Calculated properties

DFT-HSE06 gives cubic monostrontium ruthenate a calculated energy band gap of 0.00 eV. In the lab, SrRuO3 (Pnma) shows a band gap of 0 eV (a metal, no gap). DFT-HSE06 predicts that SrCa2SbO6 (R-3, No. 148) has a calculated energy band gap of 0.34 eV.